First-principles data

We ran SevenNet-l3i5 (machine-learned potential) on AlInCd3O6 (space group R3m) and found that its cell volume per atom is 14.2 Å³ per atom.
We ran DFT (PBEsol) on Hf3Nb3C4 (space group P3m1) and found that its cell volume per atom is 13.8 Å³ per atom.
Experiment gives LiTaO3 (R3c) a volume of 10.56 Å³/atom (diffraction). We ran PET-MAD-S 1.6 (machine-learned potential) on LiTaO3 (lithium tantalate) (space group Cmcm) and found that its cell volume per atom is 13.8 Å³ per atom.
When NbTaN2 (space group P-6m2) (external pressure of 6 GPa) is calculated with r2SCAN meta-GGA, the cell volume per atom is 10.7 Å³ per atom.
When CdZn2O3 (space group Imm2) (-0.75% biaxial strain in the (001) plane) is calculated with r2SCAN meta-GGA, the cell volume per atom is 13.1 Å³ per atom.
We ran DFT (PBE) on Ti3HfO8 (space group P2/m) ((001) plane strained biaxially by -1.5%) and found that its cell volume per atom is 11.0 Å³ per atom.
We ran DFT (PBE) on GdYSb2 (space group R-3m) and found that its cell volume per atom is 30.4 Å³ per atom.
Measurements on ZnGeN2 (Pna21) find a volume of 11.40 Å³/atom (diffraction). We ran PET-OMat-S+D3(BJ) (machine-learned potential) on ZnGeN2 (space group P3m1) and found that its cell volume per atom is 11.7 Å³ per atom.
When wurtzite gallium antimonide is calculated with DFT (PBE), the cell volume per atom is 29.9 Å³ per atom.
We ran PBE+D2 on Fe2OSe (space group P4/mmm) (remark: not the ground state) and found that its cell volume per atom is 13.4 Å³ per atom.
We ran GFN1-xTB (tight binding) on SnGe5 (space group P3m1) (at 3 GPa) and found that its cell volume per atom is 24.5 Å³ per atom.
In experiments on MnS (F-43m), the volume is 21.95 Å³/atom (diffraction). We ran DFT (PBE) on MnS (space group I-4m2) and found that its cell volume per atom is 20.6 Å³ per atom.